Calculations on W4STe7 (Pm) with rev-vdW-DF2 yield a computed band gap of 0.64 eV. With HSE06@PBE, we obtain for demicheleite-(Cl) (BiSCl) (uniaxially strained by -1.5% along [010]) a computed band gap of 2.47 eV. Experimentally, unstrained BiSCl (Pnma) has a band gap of 1.89 eV (experimental value quoted from Springer Materials). Calculations on GeSi6C7 (R3m, #160) with LDA yield a computed band gap of 0.00 eV. Calculations on GeSnO4 (Cmmm) (-3% uniaxial strain along [010]) with HSE06@PBE yield a computed band gap of 2.92 eV. With HSE06+D3(BJ), we obtain for InGaPAs (P3m1, #156) (under an applied pressure of 2 GPa) a computed band gap of 0.79 eV. With r²SCAN, we obtain for LaScPb (I4/mmm, #139) a computed band gap of 0.00 eV. Calculations on Ba2SrTi3O9 (Cmmm, #65) (uniaxially strained by -1.2% along [100]) with r²SCAN yield a computed band gap of 2.18 eV. With GGA-PBE, we obtain for Y3LaO6 (R3, #146) a computed band gap of 4.28 eV. With GGA-PBE, we obtain for ZnSc2O4 (Fd-3m) a computed band gap of 3.16 eV. With GGA-PBEsol, we obtain for Ba2La2MnO6 (I4/mmm, #139) (uniaxially strained by -1% along [110]) a computed band gap of 0.00 eV. Calculations on TlNiSb2 (P-4m2, #115) with revPBE yield a computed band gap of 0.00 eV. Calculations on ScAl3O6 (R3) with GW (G0W0 from PBE) yield a computed band gap of 7.96 eV. With GGA-PBEsol, we obtain for Zr6NiZn (Pm-3, #200) (uniaxially strained by +1.6% along [111]) a computed band gap of 0.00 eV. With vdW-DF2, we obtain for C (Fd-3m, #227) a computed band gap of 4.51 eV. Measurements on it find a band gap of 5.5 eV (diamond, 298 K). Calculations on K2AuF5 (Cmcm, #63) with revPBE+D3(BJ) yield a computed band gap of 0.70 eV. With HSE, we obtain for Cs2PdI6 (Fm-3m) (-2% uniaxial strain along [110]) a computed band gap of 0.34 eV. Calculations on GeSc2Te4 (R-3m, #166) with B3LYP yield a computed band gap of 1.76 eV. With GGA-PBEsol, we obtain for Ti4V2CN (P-3m1) (on the lattice of Ti4Al2CN) a computed band gap of 0.00 eV. Calculations on mohite (Cu2SnS3) (+1.6% isotropic strain within the (100) plane) with GGA-PBEsol yield a computed band gap of 0.00 eV. Calculations on PbSrTi2O6 (Fm-3m, #225) (in the BaSrTi2O6 lattice) with revPBE yield a computed band gap of 1.95 eV. Experiment gives Pb0.5Sr0.5TiO3 (alloy) an optical gap of 3.55 eV (film). Calculations on TiW3 (C2/m, #12) (uniaxially strained by -1% along [010]) with GGA-PBEsol yield a computed band gap of 0.00 eV. With HSE06@PBE, we obtain for cubic perovskite CsCdF3 a computed band gap of 5.22 eV. With GGA-PBEsol, we obtain for Hf3Zr2N5 (C2/m, #12) (+4.5% isotropic strain within the (001) plane) a computed band gap of 0.00 eV. Calculations on a sheet of Ga4Se3S (+1% biaxial strain in its plane) with HSEsol (remark: doubtful: the step to a band edge, which was taken from another method's bands, may not hold here) yield a computed band gap of 2.81 eV. Calculations on alpha-GaPO4 (P3121) (+1.2% biaxial strain in the (0001) plane) with PBE+D3 yield a computed band gap of 4.86 eV. In experiments on unstrained GaPO4 (P3121), the band gap is 7.1 eV. With HSE03, we obtain for Hf2TiSiO8 (I-4m2, #119) (uniaxially strained by +1.2% along [110]) a computed band gap of 5.27 eV. With GGA-PBEsol, we obtain for TiCoAl2 (Fm-3m) a computed band gap of 0.00 eV. Calculations on gray Se (under an applied pressure of 6 GPa) with PBE+D3(BJ) (remark: doubtful: the gap is so narrow that the bands may be crossed or inverted) yield a computed band gap of 0.03 eV. Experimentally, Se (grey (trigonal), P3121) at ambient pressure has a band gap of 1.8 eV. With PBE0, we obtain for Sr2LaTaO6 (R-3) a computed band gap of 5.94 eV. Calculations on SnSi4Ge5 (I-4, #82) (uniaxially strained by +1% along [001]) with r²SCAN yield a computed band gap of 0.72 eV. With GGA-PBE, we obtain for PtNiGe2 (Pmn2_1, #31) (ε = +3% along [001], all other strain components zero) a computed band gap of 0.00 eV. Calculations on YMnCo (Imma, #74) with vdW-DF-C09 yield a computed band gap of 0.00 eV.